Simulation summary

Q: What does r²SCAN give for MgCd3SeTe3 (R3m)?
A: The cell volume per atom is 33.0 Å3/atom.

Q: What does OFR2 give for TaVN (P4/nmm)?
A: The cell volume per atom is 11.5 Å3/atom.

In the lab, PdCu3 (Pm-3m) shows a volume of 12.56 Å³/atom (diffraction).
Task: estimate the PET-MAD-S 1.6 (machine-learned potential) result for Cu3Au-type PdCu3.
Answer: cell volume per atom 12.4 Å3/atom

Task: estimate the HSEsol result for Hf3Pt2NiAl3 (P-62m) (+0.8% strain applied along the [0001] axis).
Answer: calculated energy band gap 0.00 eV

Q: What does EAM (force field) give for Fe2Co4Pd (R3m)?
A: The G_Hill is 50.08 GPa, the aggregate Young's modulus Y (VRH) is 135.6 GPa, the second-order elastic constant C11 is 248.4 GPa, the second-order elastic constant C12 is 117.2 GPa, the second-order elastic constant C13 is 94.87 GPa and the second-order elastic constant C33 is 274.9 GPa.

Q: What does HSE12 give for LiAgC2 (P-6m2)?
A: The calculated energy band gap is 2.75 eV.

Q: What does vdW-DF-cx give for Li3VSe4 (Imm2)?
A: The DOS near EF (about ±0.4 eV) is 0.190 states/eV per atom, the DOS spin polarization near EF is -13.88 % and the largest atomic spin magnetic moment is 0.671 μB.

Task: estimate the rSCAN result for elpasolite Cs2NaYbCl6 ((001) biaxial strain, ε = +2.4%).
Answer: me* 0.85 m0